With HSE06@PBE, we obtain for Al2TeSe [R3m] a theoretical electronic band gap of 1.44 eV.
Calculations on Pt3FeMn2 [Cmmm, orthorhombic] with PBE yield a DOS near E_F (about ±0.2 eV) of 1.104 states/eV per atom, an electron spin polarization in an energy window around E_F of 16.24 % and a max. atomic spin moment m_s of 3.090 Bohr magnetons.
Calculations on Ge5Si2C [P3m1] (+1% biaxial strain in the (0001) plane) with GFN1-xTB (tight binding) yield a DOS near E_F (about ±0.2 eV) of 0.171 states/eV per atom, an energy relative to the unstrained structure of 2.399 meV per atom and an average in-plane stress (tensile positive) of 1.726 GPa.
With PBEsol, we obtain for GaIn2YO6 [R3, rhombohedral] (in the unit cell of ScIn2GaO6) a theoretical electronic band gap of 2.44 eV.
With PBE, we obtain for CrTiC2 [P4/mmm, tetragonal] a net magnetization of 0.34 μB/atom.
Calculations on AgNiCo2 [F-43m, cubic] (at 10 GPa) with r2SCAN yield a DOS near E_F (about ±0.2 eV) of 0.755 states/eV per atom, an average electron speed at the Fermi level of 3.472 10⁵ m/s, an electron spin polarization in an energy window around E_F of -62.27 % and a max. atomic spin moment m_s of 2.118 Bohr magnetons.
With PET-OMat-S (machine-learned potential), we obtain for anti-Ruddlesden-Popper Ca4P2O (shear strain of +2.25% between the [001] and [110] directions) an energy relative to the unstrained structure of 1.465 meV per atom and a σ_shear of 0.938 GPa.
Calculations on WNbSi4 [Amm2, orthorhombic] (biaxial ε_∥ = +2.4%, (010) plane) with PET-OMAD-S (machine-learned potential) yield an energy relative to the unstrained structure of 15.24 meV per atom and an average in-plane stress (tensile positive) of 6.957 GPa.
With SevenNet-l3i5 (machine-learned potential), we obtain for SiPb [I-4m2] (remark: doubtful: the cell is unstable against strain in DFT) a K_0 of 51 GPa.
With MACE-MPA-0 (machine-learned potential), we obtain for TiPtSi [F-43m] a softest optical mode frequency at q = 0 (negative if unstable) of 244.6 cm⁻¹.
With r2SCAN, we obtain for ordered Mg0.5Cd0.5S0.25Se0.25Te0.5 [Pmm2, orthorhombic] (biaxial ε_∥ = -0.5%, (001) plane) a conduction-band effective mass of 0.18 m0.
Calculations on BaGeO3 [P6_3mc, hexagonal] with PBE yield a heat of formation of -2.17 eV atom⁻¹.
Calculations on VN [P6_3/mmc, hexagonal] (at 9 GPa) with MACE-MPA-0 (machine-learned potential) yield a V/N of 8.6 Å³ per atom. As measured, VN (Fm-3m) at ambient pressure has a volume of 8.79 Å³/atom (diffraction).
With PBEsol, we obtain for Al3YN4 [Pm-3m, cubic] (in the unit cell of ScAl3N4) a nearest-neighbor distance averaged over all atoms of 2.094 Å and a mean distance between the yttrium site and the 6 closest atoms of 2.094 Å.
Calculations on zinc-blende AlP (biaxial ε_∥ = +2.25%, (001) plane) with r2SCAN yield a V/N of 21.0 Å³ per atom.
Calculations on a two-dimensional crystal of GeS with WC yield an ionisation energy of 5.13 eV.
Calculations on MnLi2F6 [P4_2/mnm, tetragonal] (biaxial ε_∥ = -2.4%, (001) plane) with r²SCAN+rVV10 yield a net magnetization of 0.33 μB/atom.
Calculations on a two-dimensional crystal of InBiSe2Te (biaxial strain ε_∥ = -1%) with PBEsol yield a nearest-neighbor distance averaged over all atoms of 2.822 Å, a geometric thickness (center to center of the outermost atoms) of 7.029 Å, a shortest bond length from In to its first coordination sphere of 2.683 Å and a longest In bond length in the first coordination shell of 2.683 Å.
With r²SCAN+rVV10, we obtain for Pt3Co2Si10 [I4/mmm, tetragonal] a V/N of 14.4 Å³ per atom.
Calculations on LiAu [R-3m] with PBE yield a V/N of 16.2 Å³ per atom.
With LDA, we obtain for a sheet of CdTeMoO6 (-3% uniaxial strain in its plane, at right angles to a shortest lattice vector) an E_vac − E_CBM of 5.18 eV.
With PBE, we obtain for TiSiC2 [P3m1, trigonal] a hole effective mass m_h* harmonically averaged over directions of 1.479 m0.
With PBE, we obtain for InLiSe2 [P4/mmm, tetragonal] a mass density of 5.264 g/cm3, a nearest-neighbor distance averaged over all atoms of 2.739 Å, a cell parameter a of 4.013 Å, a unit-cell edge length c of 5.478 Å and a shortest interatomic distance involving In of 2.739 Å. Experiment gives InLiSe2 (orthorhombic, Pna21) a density of 4.47 g/cm³.
Calculations on NiHgAl4 [R-3m] (-3% biaxial strain in the (0001) plane, other dimensions held) with PBEsol yield a DOS near E_F (about ±0.2 eV) of 0.299 states/eV per atom, an energy relative to the unstrained structure of 23.49 meV per atom and an average in-plane stress (tensile positive) of -7.631 GPa.
Calculations on ordered Ga0.5Al0.5N [P3m1, trigonal] with SevenNet-0 (machine-learned potential) (remark: without LO-TO splitting) yield a top zone-centre optical mode of 660 cm⁻¹.
Calculations on BAlSb2 [R3m, rhombohedral] (biaxial ε_∥ = -0.5%, (0001) plane) with r2SCAN yield a DOS near E_F (about ±0.2 eV) of 0.022 states/eV per atom, an energy relative to the unstrained structure of 0.525 meV per atom and an average in-plane stress (tensile positive) of -0.723 GPa.
With PBEsol, we obtain for TaMoIr2 [P4/mmm] a mass density of 18.21 g/cm3, a nearest-neighbor distance averaged over all atoms of 2.743 Å, a cell parameter a of 2.788 Å, a unit-cell edge length c of 7.760 Å and a mean distance between the molybdenum site and the 12 closest atoms of 2.748 Å.
With LDA, we obtain for mohite (SnCu2S3) (biaxial ε_∥ = +2%, (001) plane) a V/N of 19.5 Å³ per atom. In experiments on unstrained SnCu2S3 (Cc), the volume is 20.06 Å³/atom (293 K, diffraction).
Calculations on Li3Sb [Fm-3m] with HSE06@PBE yield a theoretical electronic band gap of 1.19 eV. In experiments on Li3Sb (Fm-3m), the band gap is 1.25 eV (β).
Calculations on Hg2La [P6/mmm, hexagonal] with LDA yield a softest optical mode frequency at q = 0 (negative if unstable) of 49.58 cm⁻¹.
Calculations on Ru2NiCo [R-3m] with PBEsol yield a mass density of 11.09 g/cm3, a nearest-neighbor distance averaged over all atoms of 2.542 Å, a cell parameter a of 2.585 Å, a unit-cell edge length c of 24.84 Å and a mean distance between the cobalt site and the 12 closest atoms of 2.558 Å.
Calculations on a sheet of Sb4Se3S3 with r²SCAN+rVV10 (remark: doubtful) yield an ionisation energy of 5.24 eV.